When rhombohedral RbClO$_{3}$ [R3m, #160] is calculated with DFT-LDA, the V/N is 15.5 Å³ per atom. Experimentally, it has a volume of 17.51 Å³/atom (diffraction).
We ran DFT-LDA on perovskite NaMnF$_{3}$ and found that its spin moment of manganese is 4.01 μB.